{"formula": "cubic lead titanate", "xc": "GGA-PBEsol", "second-order elastic constant C44 [GPa]": 100.7, "polycrystalline Poisson's ratio ν (Hill average)": 0.278, "longitudinal sound velocity v_l (polycrystalline) [km s⁻¹]": 6.210, "polycrystalline shear wave velocity [km s⁻¹]": 3.442, "Debye temperature (elastic) [K]": 497.8, "observed": "C44 = 62 GPa (cubic paraelectric, 783 K); PbTiO3 (perovskite, P4mm): Poisson's ratio = 0.2 (ceramic, approximate); PbTiO3 (P4mm): Debye temperature = 337 K (polycrystal, calorimetric, specific heat)"}
{"formula": "TaSbO5", "sg": "Pm", "xc": "MACE-MPA-0 (machine-learned potential)", "remark": "doubtful", "lowest Γ-point phonon frequency excluding acoustic modes (imaginary reported as negative) [1/cm]": 26.44}
{"formula": "rhombohedral barium titanate", "case": "+1.6% (10-10) biaxial strain", "xc": "WC", "remark": "doubtful", "harmonic mean of the directional hole effective masses [mₑ]": 1.305}
{"formula": "CrF2 (chromium(II) fluoride)", "sg": "P21/c", "case": "+2.25% uniaxial strain parallel to [100]", "xc": "LAK", "computed electronic band gap [eV]": 1.59}
{"formula": "TiNbCN", "sg": "R3m", "case": "on the lattice of ZrNbCN", "xc": "revTPSS", "density of states N(E) averaged over approximately E_F ± 0.2 eV [states/eV per atom]": 0.393, "⟨v_F⟩ [10⁵ m/s]": 5.594}
{"formula": "TiTa", "sg": "Cmmm", "case": "-0.8% uniaxial strain parallel to [100]", "xc": "GGA-PBEsol", "cell volume per atom [Å³/atom]": 17.0}
{"formula": "SnGeO4", "sg": "Cmmm", "xc": "PET-OMat-S (machine-learned potential)", "cell volume per atom [Å³/atom]": 11.2}
{"formula": "SrRuO3 (SRO)", "sg": "Imma", "xc": "SevenNet-0 (machine-learned potential)", "cell volume per atom [Å³/atom]": 12.6, "observed": "SrRuO3 (Pnma): volume = 12.08 Å³/atom (diffraction)"}
{"formula": "Al8C3N4", "sg": "R-3m", "case": "at 10 GPa", "xc": "GGA-PBE", "cell volume per atom [Å³/atom]": 10.7, "observed": "Al8C3N4 (R-3m) at ambient pressure: volume = 10.93 Å³/atom (diffraction)"}
{"formula": "PtAu4", "sg": "Im-3m", "xc": "r²SCAN", "cell volume per atom [Å³/atom]": 21.7}
{"formula": "MgZnO2", "sg": "R-3m", "xc": "DFT-LDA", "remark": "doubtful: it includes the strain energy of another functional's geometry", "heat of formation [eV/atom]": -2.19}
{"formula": "PtCoGeSi", "sg": "Pmc21", "case": "-4.5% axial strain along [100] at fixed cross-section", "xc": "SevenNet-l3i5 (machine-learned potential)", "strain energy [meV/atom]": 15.34, "σ (uniaxial, tension positive) [GPa]": -7.971}
{"formula": "BaSrZr2O6", "sg": "R3m", "xc": "GGA-PBEsol", "remark": "doubtful", "cell length c [Å]": 14.45}
{"formula": "SrTiO3 (strontium titanate)", "sg": "P63/mmc", "case": "+2.4% (0001) biaxial strain", "xc": "GGA-PBE", "effective mass of electrons [mₑ]": 0.63, "observed": "SrTiO3 (Pm-3m): electron mass = 1.5 mₑ (a cyclotron mass, at a low temperature, by quantum oscillations, on electron-doped single crystals)"}
{"formula": "GaSe", "case": "sheet, +1% uniaxial strain along a shortest lattice vector, other dimensions held", "xc": "r²SCAN", "conduction band minimum below the vacuum level [eV]": 3.68}
{"formula": "TiAg", "sg": "Pm-3m", "xc": "GGA-PBE", "theoretical density [g/cm³]": 7.323, "average nearest-neighbor distance ⟨d_NN⟩ [Å]": 2.841, "cell parameter a [Å]": 3.281, "avg. NN distance at the Ag site (8 neighbors) [Å]": 2.841}
{"formula": "NiSO3", "sg": "Pnma", "xc": "PBE+U", "heat of formation [eV/atom]": -1.47}
{"formula": "NbSeTe", "case": "two-dimensional (2D) nanosheet, isotropic in-plane strain of +1%", "xc": "GGA-PBE", "density of states N(E) averaged over approximately E_F ± 0.2 eV [states/eV per atom]": 0.931}
{"formula": "Be5S4Te", "sg": "I-4m2", "xc": "PET-MAD-S 1.6 (machine-learned potential)", "heat of formation [eV/atom]": -1.03}
{"formula": "hexagonal lanthanum oxysulfide", "sg": "P-3m1", "case": "+0.75% (0001) biaxial strain", "xc": "PBE0", "computed E_g^dir [eV]": 5.242}
{"formula": "Ba3SrO4", "sg": "Pm-3m", "xc": "GGA-PBE", "remark": "doubtful", "heat of formation [eV/atom]": -2.54}
{"formula": "CdZnO2", "sg": "P4mm", "case": "cell parameters taken from CdSnO2", "xc": "vdW-DF-C09", "remark": "doubtful: it relaxed to a cell whose proportions differ from the given one's by over 8%", "density of states N(E) averaged over approximately E_F ± 0.2 eV [states/eV per atom]": 0.141}
{"formula": "InGaPAs", "sg": "Pmm2", "xc": "HSE06@PBE", "computed E_g^dir [eV]": 0.733}
{"formula": "Sn2Ge5Si", "sg": "Fmm2", "xc": "GGA-PBEsol", "cell volume per atom [Å³/atom]": 25.2}
{"formula": "CoClI", "case": "two-dimensional (2D) nanosheet", "xc": "GGA-PBE", "density of states N(E) averaged over approximately E_F ± 0.2 eV [states/eV per atom]": 1.308, "spin polarization near E_F [%]": -59.32, "largest atomic spin magnetic moment [μ_B]": 2.151}
{"formula": "Li4AgI5", "sg": "R-3m", "xc": "r²SCAN", "effective mass of electrons [mₑ]": 0.66}
{"formula": "HfSn3Se8", "sg": "Pmmm", "xc": "SevenNet-l3i5 (machine-learned potential)", "remark": "doubtful: it relaxed to a cell whose proportions differ from the given one's by over 8%", "polycrystalline shear modulus in the Voigt-Reuss-Hill approximation [GPa]": 10.05, "Young's modulus (Voigt–Reuss–Hill average) [GPa]": 28.10}
{"formula": "ZnO (zinc oxide)", "case": "+1% uniaxial strain parallel to [0001]", "xc": "GGA-PBE", "lowest Γ-point phonon frequency excluding acoustic modes (imaginary reported as negative) [1/cm]": 92.67}
{"formula": "stannite CuZn2InSe4", "case": "P = 2 GPa", "xc": "DFT-LDA", "remark": "without LO-TO splitting", "top zone-centre optical mode [1/cm]": 244}
{"formula": "L10 IrNb", "xc": "PW91", "cell volume per atom [Å³/atom]": 16.0, "observed": "volume = 15.68 Å³/atom (diffraction)"}
{"formula": "cubic perovskite RbBiO3", "case": "cell parameters taken from CsBiO3", "xc": "GGA-PBEsol", "remark": "without LO-TO splitting", "top zone-centre optical mode [1/cm]": 419}
{"formula": "Re2S4Cl5", "sg": "P1", "xc": "r2SCAN+rVV10", "remark": "doubtful", "harmonic mean of the directional hole effective masses [mₑ]": 5.458}